Crystal	Space group	System	Theory	Remark	Result	experimental value
RhCo3 intermetallic	Cmmm	strained +4.5% in shear between [001] and [010]	DFT (PBE)	-	density of states within about 0.2 eV of the Fermi level 1.312 states/eV per atom; spin polarisation near the Fermi level -50.35 %; largest spin moment on one atom 1.798 μB; energy relative to the unstrained cell 10.64 meV/atom; shear stress 6.421 GPa	-
ordered In0.5Ga1.5O3	Cm	(010) in-plane biaxial strain of -1%	DFT (PBE)	-	mean electron mass 0.21 m_e	-
MgZnSe2	P3m1	-	GW (G0W0@PBE)	-	computed band gap 2.70 eV	-
ordered GaSe0.75S0.25	P-6m2	-	PBEsol+D3	doubtful: it includes the strain energy of another functional's geometry	energy relative to the P3m1 order with 17% unlike pairs -0.037 meV/atom	-
gallium oxide (Ga2O3)	Pbcn	(001) in-plane biaxial strain of +2.4%	DFT (PBE)	doubtful	hole mass (harmonic mean over directions) 1.369 m_e	-
ZrTaW2Mo4 intermetallic	R-3m	-	DFT (PBEsol)	-	energy of formation -0.09 eV/atom	-
Fe3NiB2	Cmcm	+1% biaxial strain in the (001) plane	PET-OMat-S (machine-learned potential)	-	energy relative to the unstrained cell 2.283 meV/atom; mean in-plane stress, positive in tension 4.040 GPa	-
tetrairon nitride (Fe4N)	Pm-3m	-	DFT (PBEsol)	-	bulk modulus 162 GPa	bulk modulus = 144.4 GPa (cubic, powder, 300 K, synchrotron XRD in diamond anvil cell)